First-principles data

crystal; space group; method; volume [Å³ per atom]; expt.
Mg4S3Te; Amm2; MACE-MPA-0 (machine-learned potential); 25.9; -
Li2O; Fm-3m; MACE-MPA-0+D3(BJ) (machine-learned potential); 8.0; volume 8.19 Å³/atom (diffraction)